Calculated properties

Compound & Symmetry & System & Method & Remark & Result & observed \\
\hline
ordered Cd0.5Zn0.5S & Ima2, #46 & - & DFT (LDA) & - & energy per atom referenced to the P-4m2 atomic arrangement 7.133 meV atom⁻¹ & - \\
Pt8In2Te & P4/mmm, #123 & - & MACE-MPA-0 (machine-learned potential) & - & cell volume per atom 18 Å³/atom & - \\
ordered HfGe0.5Si0.5O4 & I-4, #82 & -1.5% uniaxial strain along [100] & DFT-PBEsol & - & calculated minimum direct band gap 4.771 eV & - \\
ordered MoS1.5Se0.5 & R3m, #160 & - & DFT (LDA) & - & calculated band gap Eg 0.6 eV & MoS1.5Se0.5 (alloy, P63/mmc): optical gap = 1.79 eV (1 layer, photoluminescence) \\
ordered W0.375Mo0.625N & P-3m1, #164 & -3% biaxial strain in the (0001) plane & DFT (r2SCAN) & doubtful & E(ε) − E(0) 48.34 meV atom⁻¹ & - \\
cubic perovskite BaZrO3 & - & +0.75% biaxial strain in the (001) plane & CHGNet 0.3.0 (machine-learned potential) & - & cell volume per atom 16 Å³/atom & unstrained BaZrO3 (Pm-3m): volume = 14.73 Å³/atom (diffraction) \\
Ag & - & - & r²SCAN+SOC & - & D(E) averaged from about 0.2 eV below to about 0.2 eV above EF 0.259 states/eV per atom; Fermi-surface average of vF 14.69 10⁵ m/s & - \\
ordered PtNiGe0.5Si1.5 & Pm, #6 & - & DFT-PBE & - & formation enthalpy -0.5 eV atom⁻¹ & - \\
MoNbTi2O8 & C2/m & at 2 GPa & SevenNet-l3i5 (machine-learned potential) & - & cell volume per atom 11 Å³/atom & - \\
HfVN2 & P4/mmm, #123 & - & PET-OMat-S (machine-learned potential) & not the ground state & formation enthalpy -1.4 eV atom⁻¹ & - \\
PdAuBi8 & C222, #21 & on the lattice of PdAuSn8 & DFT-PBE & - & D(E) averaged from about 0.2 eV below to about 0.2 eV above EF 0.523 states/eV per atom & - \\
WSe2 & - & freestanding sheet, +1.2% biaxial strain in its plane & DFT-PBE & - & mean nearest-neighbour distance 2.564 Å; vertical distance between the top and bottom atoms 3.756 Å; minimum first-shell coordination distance d_min of W 2.532 Å; longest W bond length in the first coordination shell 2.827 Å & - \\
HgZn3S2Te2 & P3m1 & - & PET-OMAD-S (machine-learned potential) & - & cell volume per atom 25 Å³/atom & - \\
B1 YN & - & - & rev-vdW-DF2 & - & bulk modulus B0 167 GPa & - \\
MgZn3F8 & Immm & - & DFT-PBEsol & - & formation enthalpy -2.6 eV atom⁻¹ & - \\
FePtNi2 & Pmma & - & DFT-PBE & - & D(E) averaged from about 0.2 eV below to about 0.2 eV above EF 0.769 states/eV per atom; spin polarisation in the vicinity of the Fermi level -56.03 %; maximum site-projected spin moment 2.963 μB & - \\